1T-platinum disulphide was studied in optB88-vdW, where its volume per atom equals 19 Å³/atom. In experiments on it, the volume is 18.26 Å³/atom (diffraction).

TaMoS₂Te₂ in P3m1 was studied in rev-vdW-DF2, where its formation energy per atom equals -0.6 eV per atom.

cuprite (red copper oxide) ((001) plane strained biaxially by +2.4%) was studied in RPBE (remark: without LO-TO splitting), where its maximum zone-center phonon frequency (no LO-TO splitting) equals 583 cm-1. In experiments on unstrained Cu2O (cuprite, Pn-3m), the highest zone-centre phonon is 605 cm⁻¹ (single crystal, infrared reflectance with Kramers-Kronig transformation).

Within PBE, Co₄GeTi in P-6m2 (at 10 GPa) is found to have a volume per atom of 11 Å³/atom.

NaYAsBr in R3m ((0001) plane strained biaxially by +2%) was studied in revPBE, where its calculated direct band gap equals 2.310 eV.

Within PBE+D3, MgCdCu₂O₄ in Pm (Pm ordering, 46% unlike pairs) is found to have a DOS near EF (about ±0.4 eV) of 0.542 states/eV per atom, a spin polarisation in the vicinity of the Fermi level of -26.91 % and a largest single-site spin moment (m_max) of 0.403 Bohr magnetons.

HfTi₃O₈ in Cmmm ((100) in-plane biaxial strain of +3%, no out-of-plane cell relaxation) was studied in SevenNet-l3i5+D3(BJ) (machine-learned potential), where its energy difference ΔE with respect to the unstrained lattice equals 34.14 meV per atom and its average in-plane stress (σxx + σyy)/2 (tensile > 0) equals 15.36 GPa.

AuVO₂ in R-3m (ferromagnetic) was studied in PBE+D3(BJ), where its calculated bandgap equals 0.0 eV.

Pt₃Zn₃Sn₂ in Pmm2 (uniaxial [100] strain of -1.6%) was studied in PET-OMat-S (machine-learned potential), where its energy difference ΔE with respect to the unstrained lattice equals 0.870 meV per atom and its uniaxial stress (+ tensile, − compressive) equals -0.821 GPa.

W₂TiVO₈ in Pmmm (shear strain of +5.4% between the [010] and [001] directions) was studied in PBE, where its DOS near EF (about ±0.4 eV) equals 0.647 states/eV per atom and its energy difference ΔE with respect to the unstrained lattice equals 7.612 meV per atom.

Within PBE+U, EuMgGe in Pnma is found to have a volume per atom of 25 Å³/atom.

Within PET-OMat-S (machine-learned potential), InGaAlAs₃ in P3m1 is found to have a volume per atom of 26 Å³/atom.

Within r2SCAN+D3(BJ), PAsO₄ in Pnma ((100) plane strained biaxially by -3%) is found to have an average in-plane stress (σxx + σyy)/2 (tensile > 0) of -5.280 GPa.

Within HSE06@PBE, Ba₃ZrSn₂O₉ in P4/mmm is found to have a calculated bandgap of 3.1 eV.

titanium digermanide in I4/mmm was studied in PET-OMat-S (machine-learned potential), where its formation energy per atom equals -0.3 eV per atom.

2H-tungsten(IV) selenide in P6₃/mmc ((0001) plane strained biaxially by -3%) was studied in LDA, where its calculated direct band gap equals 1.625 eV. Experiment gives unstrained WSe2 (2H, P63/mmc) a smallest direct gap of 1.73 eV.

NiAu₇ in Fm-3m was studied in EAM (force field), where its lowest zone-center optical phonon frequency (negative if imaginary) equals 41.76 cm-1.

Within WC, Ag₃Cu₄Al₅ in Cmm2 (remark: doubtful) is found to have a DOS near EF (about ±0.4 eV) of 0.283 states/eV per atom.

Within PBE, Ta3Nb3C4N2 in Pm is found to have a DOS near EF (about ±0.4 eV) of 0.438 states/eV per atom.

simple cubic germanium was studied in r²SCAN, where its DOS near EF (about ±0.2 eV) equals 0.438 states/eV per atom, its mean Fermi velocity ⟨vF⟩ equals 14.69 10⁵ m/s, its modulus of rigidity (Hill average) equals 30.69 GPa, its VRH Young's modulus equals 81.78 GPa, its stiffness matrix element C11 equals 169.7 GPa and its stiffness matrix element C12 equals 37.07 GPa. In experiments on Ge (Fd-3m), the shear modulus is 52 GPa (300 K) and the Young's modulus is 128 GPa.

Within PET-MAD-S 1.6 (machine-learned potential), Si₃Ge₅ in Pm ((010) plane strained biaxially by +2%) is found to have an energy difference ΔE with respect to the unstrained lattice of 8.541 meV per atom and an average in-plane stress (σxx + σyy)/2 (tensile > 0) of 3.072 GPa.

K₃NbO₈ in I-42m was studied in HSE06@PBE, where its calculated direct band gap equals 5.258 eV.

CoFe3 in P4/mmm (-1.5% biaxial strain in the (001) plane) was studied in PBE, where its DOS near EF (about ±0.2 eV) equals 0.653 states/eV per atom, its mean Fermi velocity ⟨vF⟩ equals 3.274 10⁵ m/s, its spin polarisation in the vicinity of the Fermi level equals 8.54 % and its largest single-site spin moment (m_max) equals 2.570 Bohr magnetons.

Within PBEsol, ZrNb2H4 in I41/a (remark: doubtful: it includes the strain energy of another functional's geometry) is found to have a formation energy per atom of -0.5 eV per atom.